Simulation summary

Al3BC3 [Pnma] by derived from diffusion Monte Carlo on cohesion (with LDA's fixed nodes) and from the RPA on formation and cohesion (on r²SCAN's orbitals) → RPA underestimation of the cohesive energy 0.36 eV/atom
Mn2SiTe4 [Pnma] by HSE06 → calculated band gap E_g 0.62 eV
Na3BO3 [P63/m] by HSE06 → calculated minimum direct energy gap 4.45 eV
SrZnNiO3 [Pmmm] by r²SCAN+U → crystal density 6.03 g/cc
intermetallic V6InSn [Pm-3] by r2SCAN → cell volume per atom 16.0 Å3/atom
Sm3YS4 (samarium yttrium sulfide) [Pm-3m] by r2SCAN → cell volume per atom 22.4 Å3/atom
SrSnSb2 (strontium tin antimonide) [P212121] by r²SCAN+rVV10 → cell volume per atom 33.8 Å3/atom
GeTcO4 [I41md] by HSE06 → cell volume per atom 10.2 Å3/atom
ReBr2Cl2 [Cmmm] by HSE06 → calculated minimum direct energy gap 1.24 eV
CaPm2TlN (calcium promethium thallium nitride) [P4/mmm] by r²SCAN+rVV10 → crystal density 7.62 g/cc, energy relative to the most stable decomposition products -8 meV/atom, DOS at E_F 0.17 per eV per atom
Re2Si (rhenium silicide) [C2/m] by r2SCAN → heat of formation -0.25 eV/atom
Ta2ON2 [Pbca] by r2SCAN → crystal density 11.55 g/cc, energy relative to the most stable decomposition products 63 meV/atom, E_coh per atom 7.45 eV/atom
V5Os3B12 (vanadium osmium boride) [P-6m2], (0001)-oriented surface by r2SCAN → surface energy per unit area 3.26 J/m²
ordered AlSb0.5As0.5 [I-42d] by diffusion Monte Carlo on cohesion (with LDA's fixed nodes) → diffusion Monte Carlo cohesive energy 3.59 eV/atom
cristobalite-type boron arsenate by r2SCAN → cell volume per atom 11.4 Å3/atom; vs experiment: volume 11.26 Å³/atom (diffraction)
BaHgIn2Te4 [P4/nbm] by r²SCAN+rVV10 → net spin moment 0.00 μ_B/atom